Calculated properties

Hf3MoCN3 in Amm2, No. 38 by MACE-MPA-0 (machine-learned potential) (remark: without LO-TO splitting) -> highest optical phonon frequency at Γ 554 cm^-1
MgYNiCu in F-43m, No. 216 by GGA-PBEsol (remark: without LO-TO splitting) -> highest optical phonon frequency at Γ 250 cm^-1
La2AgF8 in C2/m, No. 12 by HSE12 (remark: without LO-TO splitting) -> highest optical phonon frequency at Γ 451 cm^-1
orthorhombic SiS2, +1.5% uniaxial strain along [100] by r2SCAN+D3(BJ) (remark: without LO-TO splitting) -> highest optical phonon frequency at Γ 626 cm^-1; vs lab value: unstrained SiS2 (bulk chain structure of edge-sharing tetrahedra, Ibam): highest zone-centre phonon 630 cm⁻¹ (Raman)
MgGeN2 in I-42d, No. 122, at 9 GPa by PET-OMat-S (machine-learned potential) (remark: without LO-TO splitting) -> highest optical phonon frequency at Γ 759 cm^-1
SiTe2 in P21/c by r2SCAN+D3(BJ) (remark: without LO-TO splitting) -> highest optical phonon frequency at Γ 399 cm^-1
NbIrIn in P-62m by GGA-PBEsol (remark: without LO-TO splitting) -> highest optical phonon frequency at Γ 235 cm^-1
Ir5Ni in P4/mmm, No. 123 by HSE (remark: without LO-TO splitting) -> highest optical phonon frequency at Γ 270 cm^-1
GeBi2Te4 in R-3m, at 1.5 GPa by r2SCAN+rVV10 (remark: without LO-TO splitting) -> highest optical phonon frequency at Γ 157 cm^-1; vs lab value: GeBi2Te4 (R-3m) at ambient pressure: highest zone-centre phonon 152 cm⁻¹ (single crystal, 300 K, Raman scattering)
CaZnSn in F-43m by HSE12 (remark: without LO-TO splitting) -> highest optical phonon frequency at Γ 205 cm^-1
Cs3TeO4F in P-43m, No. 215 by HSE (remark: without LO-TO splitting) -> highest optical phonon frequency at Γ 810 cm^-1
BClBrI in P2_1/m, No. 11, at 3 GPa by rVV10 (remark: without LO-TO splitting) -> highest optical phonon frequency at Γ 845 cm^-1